Simulation summary

Calculations on KMoN16Si8Ta3 (P-6m2) with r2SCAN meta-GGA yield a ΔH_f of -1.20 eV per atom.
With r2SCAN meta-GGA, we obtain for PdAg2 intermetallic (C2/m) a ΔH_f of -0.07 eV per atom.
Calculations on the cesium niobium oxide CsNb3O6 (Cm) with r²SCAN+rVV10 yield a ΔH_f of -2.57 eV per atom.
With r²SCAN+U, we obtain for Mg4Fe7Cr(SO4)8F8 (P-1) a ΔH_f of -2.04 eV per atom.
Calculations on ClO4Rb (P-3m1) with r²SCAN+rVV10 yield a ΔH_f of -0.71 eV per atom. In the lab, ClO4Rb (Pnma) shows a formation enthalpy of -437 kJ/mol, or -0.755 eV per atom (at 298 K).
Calculations on CsLaNb2O7 (Pmc21) with HSE06 hybrid DFT yield a ΔH_f of -2.95 eV per atom.
With r²SCAN+rVV10, we obtain for MgO8Pb2Sn2Zn7 (P1) a ΔH_f of -1.35 eV per atom.
With r2SCAN meta-GGA, we obtain for rutile (O2Ti) a ΔH_f of -3.31 eV per atom. As measured, it has a formation enthalpy of -944.75 kJ/mol (rutile, 298.15 K, oxygen combustion calorimetry).
With r2SCAN meta-GGA, we obtain for Be2HOs2PSi (P1) a ΔH_f of -0.10 eV per atom.
Calculations on Bi3HfO36Ta11Ti (P1) with r²SCANh yield a ΔH_f of -2.90 eV per atom.
With r2SCAN meta-GGA, we obtain for the zirconium rhodium antimonide ZrRhSb (Pnma) a ΔH_f of -0.90 eV per atom.
Calculations on the copper zinc oxide Cu2ZnO4 (Fd-3m) with r2SCAN meta-GGA yield a ΔH_f of -0.93 eV per atom.
Calculations on TiCu24Al7 intermetallic (Fm-3m) with r2SCAN meta-GGA yield a ΔH_f of -0.15 eV per atom.
Calculations on La2NS (Fd-3m) with r2SCAN meta-GGA yield a ΔH_f of -1.99 eV per atom.
Calculations on NbCu4In5 (P4/mmm) with r2SCAN meta-GGA yield a ΔH_f of 0.03 eV per atom.
With r2SCAN meta-GGA, we obtain for NbNi4In intermetallic (P4/nmm) a ΔH_f of -0.12 eV per atom.